Calculated properties

Within GGA-PBEsol, Co4Fe(100) (C2/m) (3.6 Å thick film) is found to have a near-Fermi-level density of states (DOS, window half-width ≈ 0.2 eV) of 1.132 states/eV per atom, a spin polarization near the Fermi level of -66.84 % and a largest single-site spin moment (m_max) of 2.669 μ_B.
A neutral Ge vacancy in a sheet of GeSb2Se4 (28-atom simulation cell) was studied in DFT-LDA (remark: doubtful), where its net spin magnetization integrated over the cell equals 0.140 μ_B and its largest single-site spin moment (m_max) equals 0.016 μ_B.
Be2CaP2 (C2/m) was studied in PET-OMat-S (machine-learned potential), where its mean atomic volume equals 16.1 Å^3/atom.
AlGaO3(0001) (R-3) (4.5 Å thick film) was studied in GGA-PBE, where its conduction band minimum below the vacuum level equals 3.20 eV.
Within DFT-LDA, Cu2Ti(001) (Cmcm) (10.9 Å thick film) is found to have a near-Fermi-level density of states (DOS, window half-width ≈ 0.2 eV) of 0.684 states/eV per atom.
Within GGA-PBE, PtNi(100) (C2/m) (4.4 Å thick film) is found to have a magnetization M of 0.59 Bohr magnetons per atom.
A 2D sheet of MoSSe (P-3m1) (1L) was studied in HSE06 hybrid DFT (remark: doubtful), where its ionization potential (IP) equals 5.70 eV.
Pb2SeTe(11-20) (R-3m) (9.0 Å thick film) was studied in HSE06@PBE, where its computed band gap equals 1.50 eV. In the lab, bulk PbSe0.5Te0.5 (alloy, Fm-3m) shows a band gap of 0.3 eV (300 K, optical gap).
Within BLYP, Ti2SiGe(110) (P2/m) (9.1 Å thick film) (remark: doubtful: it includes the strain energy of another functional's geometry) is found to have a surface energy per unit area of 0.64 J m⁻².
Within revPBE, an Al-for-C substitution in LiC (Immm) (doped at 1 in 16, biaxially strained by -1.5% in the (100) plane) (remark: doubtful: it includes the strain energy of another functional's geometry) is found to have a substitution energy of 3.48 eV.
Within GGA-PBEsol, Rb2GeSe3 (C2/m) is found to have a lattice parameter a of 13.89 Å, a unit-cell parameter b of 7.069 Å, a length of lattice vector c of 9.988 Å and a cell angle beta (conventional cell) of 124.5 degrees. In the lab, Rb2GeSe3 (C2/m) shows a = 13.885, b = 7.133, c = 9.984 Å (X-ray diffraction, on the paper's own axes).
Within r2SCAN meta-GGA, ZnMn (Pm-3m) is found to have a near-Fermi-level density of states (DOS, window half-width ≈ 0.4 eV) of 0.538 states/eV per atom, a spin polarization near the Fermi level of -39.26 % and a largest single-site spin moment (m_max) of 3.592 μ_B. Experimentally, Mn0.50Zn0.50 (alloy, β1, CsCl type, Pm-3m) has an ordered moment of 3.4 μB (for Mn, canted, total Mn moment, neutron diffraction).
The (110) face of GaSb (gallium antimonide) (8.8 Å thick film) was studied in GGA-PBE, where its conduction band minimum below the vacuum level equals 4.02 eV. Measurements on the (110) surface of GaSb (F-43m) find an electron affinity of 4.06 eV (single crystal, (110) face, photoelectric threshold minus gap).
Si3CSn2(010) (Imm2) (11.8 Å thick film) was studied in AM05 (remark: doubtful), where its near-Fermi-level density of states (DOS, window half-width ≈ 0.2 eV) equals 0.211 states/eV per atom.
A neutral O vacancy (3-fold site) in PbGeO4 (Cmmm) (24-site supercell, all Δμ = 0 relative to the elemental phases) was studied in GGA-PBE (remark: doubtful), where its E_form equals 1.62 eV.
D023 zirconium trialuminide(100) (4.0 Å thick film) was studied in GGA-PBE, where its near-Fermi-level density of states (DOS, window half-width ≈ 0.2 eV) equals 0.677 states/eV per atom.
Within GGA-PBEsol, the (010) surface of TiSiN2O (Cc) (5.8 Å film) is found to have an ionization potential (IP) of 5.26 eV.
Within GGA-PBEsol, TlSbPBr(11-20) (R3m) (7.9 Å thick film) is found to have an ionization potential (IP) of 4.24 eV.
Al2ZnNiZr2(010) (C2/m) (5.7 Å thick film) was studied in PET-OMat-S (machine-learned potential), where its surface energy per unit area equals 1.68 J m⁻².
Within r2SCAN meta-GGA, a neutral Hf vacancy in orthorhombic strontium hafnate (Pnma) (40-atom simulation cell) is found to have an average outward displacement of the defect's nearest neighbors of 0.105 Å and a largest displacement magnitude among host-lattice atoms of 0.354 Å.
Within PBEsol+SOC, Au substituting for Ru (site 5 of 6) in Ru2PtAg (P3m1) (16.7% Au) is found to have a near-Fermi-level density of states (DOS, window half-width ≈ 0.4 eV) of 0.760 states/eV per atom.
In5P2AsSb2(11-20) (R3m) (4.4 Å thick film) was studied in WC, where its conduction band minimum below the vacuum level equals 3.51 eV.
Within PET-OMat-S (machine-learned potential), NiRuGeSi (P21) (remark: without LO-TO splitting) is found to have a maximum zone-center phonon frequency (no LO-TO splitting) of 359 cm⁻¹.
The (010) face of InS (indium monosulfide) (Pnnm) (10.7 Å thick film) was studied in GGA-PBE, where its WF equals 4.28 eV.
HgMgSe2(11-20) (P3m1) (6.4 Å thick film) was studied in DFT-LDA, where its ionization potential (IP) equals 5.93 eV.
Within DFT-LDA, a 2D sheet of Na2H6SnO6 (R-3) (2L) is found to have a computed lowest direct band-gap energy E_dir of 3.536 eV.
Within SevenNet-0 (machine-learned potential), V substituting for Nb in NbSnS4 (P3m1) (1 in 4) (remark: doubtful: it includes the strain energy of another functional's geometry) is found to have a substitution energy of 0.48 eV.
Al2NiMn(110) (P4/mmm) (9.9 Å thick film) was studied in DFT-LDA, where its near-Fermi-level density of states (DOS, window half-width ≈ 0.2 eV) equals 0.576 states/eV per atom, its spin polarization near the Fermi level equals -21.53 % and its largest single-site spin moment (m_max) equals 2.717 μ_B.
Within GGA-PBE, an Ag-for-Zn substitution (site 3 of 3) in Zn3Mg2Te5 (Cm) (1/9 substitution) (remark: doubtful) is found to have a net spin magnetization integrated over the cell of 0.000 μ_B and a largest single-site spin moment (m_max) of 0.000 μ_B.
A neutral Fe vacancy in full-Heusler FeCo2Si (32-atom simulation cell) was studied in GGA-PBEsol, where its average outward displacement of the defect's nearest neighbors equals 0.002 Å and its largest displacement magnitude among host-lattice atoms equals 0.044 Å.
The (11-20) face of TiO2 (titania) (P6222) (6.7 Å thick film) was studied in r²SCAN+D3(BJ)-ATM, where its computed band gap equals 3.16 eV. Measurements on bulk TiO2 (phase not stated) find a band gap of 3.0 eV (bulk).
A neutral Ge vacancy (next to 3 Si and 1 Sn) in SnSiGe2 (R3m) (28-site supercell, all Δμ = 0 relative to the elemental phases) was studied in GGA-PBEsol, where its E_form equals 1.41 eV.